DFT results

Q: What does r2SCAN give for Ba1 P2 Pt3 in C2/m, No. 12?
A: The volume per atom is 20 A^3/atom.

Q: What does r²SCAN+rVV10 give for La9C48O8 in P-3m1?
A: The volume per atom is 12 A^3/atom.

Q: What does r2SCAN give for TaSi2P2SeS in Pnma?
A: The volume per atom is 22 A^3/atom.

Task: estimate the r²SCAN+rVV10 result for LiCa2AsSe in P63/mmc.
Answer: volume per atom 23 A^3/atom

Task: estimate the r2SCAN result for chalcopyrite-type ZnGeP2.
Answer: volume per atom 20 A^3/atom
When it is measured, the volume is 20.05 Å³/atom (diffraction).

Q: What does r2SCAN give for Al3 O6 Rh1 in R3, No. 146?
A: The volume per atom is 9 A^3/atom.

Q: What does r²SCAN+rVV10 give for Mg9(CN2)7(OH)2F2 in P-3m1, No. 164?
A: The volume per atom is 11 A^3/atom.

Q: What does PBEsol give for Ba1 La2 O1 S1 Sn1 in P4/nmm, No. 129?
A: The volume per atom is 28 A^3/atom.

Q: What does r2SCAN give for Al1 As4 Ga1 Li2 Zn2 in I-42m, No. 121?
A: The volume per atom is 19 A^3/atom.

Q: What does r2SCAN give for As2 Au2 Ca1 Na1 in P-6m2, No. 187?
A: The volume per atom is 23 A^3/atom.

Task: estimate the HSEsol result for H1 K1 S1 in P2_1/m, No. 11.
Answer: volume per atom 23 A^3/atom

Task: estimate the r2SCAN result for Y2MgGeO6 in Pmc21.
Answer: volume per atom 13 A^3/atom

Task: estimate the r2SCAN result for HfTaN in P4/nmm.
Answer: volume per atom 14 A^3/atom

Q: What does r2SCAN give for Al4 La3 O12 Sr1 in P4/mmm, No. 123?
A: The volume per atom is 11 A^3/atom.

Task: estimate the PBEsol result for C1 Ta1 in P6_3/mmc, No. 194.
Answer: volume per atom 12 A^3/atom
In the lab, C1 Ta1 (Fm-3m) shows a volume of 11.04 Å³/atom (diffraction).

Q: What does r2SCAN give for Ag1 N4 Re2 in I-42m, No. 121?
A: The volume per atom is 15 A^3/atom.

Q: What does rev-vdW-DF2 give for PdCuIn2 in P63/mmc?
A: The volume per atom is 19 A^3/atom.

Q: What does r²SCAN+rVV10 give for Ba1 N2 Zr1 in P4/nmm, No. 129?
A: The volume per atom is 18 A^3/atom.

Q: What does r2SCAN give for N7 Sc5 Ti4 in R-3m, No. 166?
A: The volume per atom is 12 A^3/atom.

Task: estimate the r2SCAN result for Au5 Be10 Rh7 in R-3m, No. 166.
Answer: volume per atom 12 A^3/atom

Q: What does r²SCAN+rVV10 give for Hg1 O6 V2 in Ccce, No. 68?
A: The volume per atom is 13 A^3/atom.
Measurements on Hg1 O6 V2 (Pbca) find a volume of 11.69 Å³/atom (293 K, diffraction).

Task: estimate the r2SCAN result for O6 Sn1 Sr4 in R-3c, No. 167.
Answer: volume per atom 15 A^3/atom

Q: What does HSE06 give for N2 Si1 Zn1 in P-4m2, No. 115?
A: The volume per atom is 10 A^3/atom.

Q: What does r2SCAN give for Hg5 La2 Pd3 in Ibam, No. 72?
A: The volume per atom is 23 A^3/atom.